DFT results

Formula & Space group & System & Theory & Average volume per atom [Å3/atom] & experiment \\
\hline
MoReSSe$_3$ & P3m1 & - & PBE+D3(BJ) & 18.9 & - \\
wurtzite InN & P63mc & - & PET-OMat-S+D3(BJ) (machine-learned potential) & 15.8 & volume = 15.39 Å³/atom (diffraction) \\
RuIn$_3$ & P4$_2$/mnm & - & DFT (r2SCAN) & 22.6 & - \\
Gd$_4$NSe$_3$Cl$_3$ & P6$_3$mc & - & PBE+U & 23.9 & - \\
CdMnTe$_2$ & Cmmm & - & DFT-PBE & 26.4 & - \\
ScAlNb2O8 & Cm & - & MACE-MPA-0 (machine-learned potential) & 13.3 & - \\
LaGdCuO$_4$ & Cmcm & - & MACE-MPA-0 (machine-learned potential) & 13.8 & - \\
B$_5$N$_2$As$_3$ & Imm2 & at 16 GPa & PET-OMat-S (machine-learned potential) & 9.6 & - \\
P$_2$TeO$_8$ & Pnnm & initial symmetry Pnnm & PBE+D3(BJ) & 12.3 & - \\
Zr$_2$Se$_3$S & Cm & - & DFT (LDA) & 22.8 & - \\
KMgAs & P4/nmm & -1.5% biaxial strain parallel to (100) & DFT-PBE & 26.8 & - \\
Ag2CdPb & F-43m & - & DFT-PBEsol & 20.8 & - \\